Simulation summary

monoclinic yttrium iron carbide Y2FeC2 (C2/m, No. 12) was studied in DFT-HSE06 (remark: doubtful: it includes the strain energy of another functional's geometry), where its ΔHf equals -0.24 eV per atom.
orthorhombic intermetallic Pd4Au5 (Immm, No. 71) was studied in DFT-HSE06 (remark: doubtful: it includes the strain energy of another functional's geometry), where its ΔHf equals -0.11 eV per atom.
A 2D sheet of monoclinic GeSeTe (P21/m, No. 11) (1 monolayer) was studied in MACE-MPA-0 (machine-learned potential) (remark: doubtful: it includes the strain energy of another functional's geometry), where its ΔHf equals -0.05 eV per atom.
Within DFT-HSE06, tetragonal intermetallic Ta8Pd (I4/mmm, No. 139) (remark: doubtful: it includes the strain energy of another functional's geometry) is found to have a ΔHf of -0.13 eV per atom.
coesite (SiO2) (C2/c) was studied in DFT-PBEsol, where its ΔHf equals -2.83 eV per atom. In experiments on SiO2 (C2/c), the formation enthalpy is -907.7 kJ/mol, or -3.136 eV/atom (298.15 K, lead borate solution calorimetry against quartz).
Within vdW-DF-cx, antiperovskite Sr3SnO (Pm-3m, No. 221) (remark: doubtful: it includes the strain energy of another functional's geometry) is found to have a ΔHf of -1.65 eV per atom.
Within PET-OMat-S (machine-learned potential), orthorhombic ordered Ga0.6Al0.4P0.8Sb0.2 (Imm2, No. 44) is found to have a ΔHf of -0.39 eV per atom.
Within MACE-MPA-0 (machine-learned potential), rhombohedral Sr3GeN3 (R-3, No. 148) is found to have a ΔHf of -0.70 eV per atom.
orthorhombic ordered PbSi0.5Ge3.5 (Imm2, No. 44) was studied in DFT-r2SCAN, where its ΔHf equals 0.14 eV per atom.
Within DFT (LDA), tetragonal copper vanadium selenide Cu2VSe4 (P-42m, No. 111) (remark: doubtful: it includes the strain energy of another functional's geometry) is found to have a ΔHf of -0.34 eV per atom.
Within MACE-MPA-0 (machine-learned potential), monoclinic ordered MgZr0.5Ti0.5O3 (P21/c, No. 14) is found to have a ΔHf of -3.07 eV per atom.
triclinic CuAgAl2S3Te (P1, No. 1) was studied in DFT-HSE06, where its ΔHf equals -0.78 eV per atom.
Within SCAN, Sc2TaNbO8 (P2) (remark: doubtful: it includes the strain energy of another functional's geometry) is found to have a ΔHf of -3.48 eV per atom.
Within rMS-RPBEl, Rb2PbSn2Se4 (C2/m) (remark: doubtful: it includes the strain energy of another functional's geometry) is found to have a ΔHf of -0.68 eV per atom.
monoclinic lithium gold sulfide LiAuS2 (C2/m, No. 12) was studied in MS1, where its ΔHf equals -0.56 eV per atom.
Within r²SCAN-L, monoclinic ordered W0.4Mo0.6Se2 (Cm, No. 8) (remark: doubtful: it includes the strain energy of another functional's geometry) is found to have a ΔHf of -0.66 eV per atom.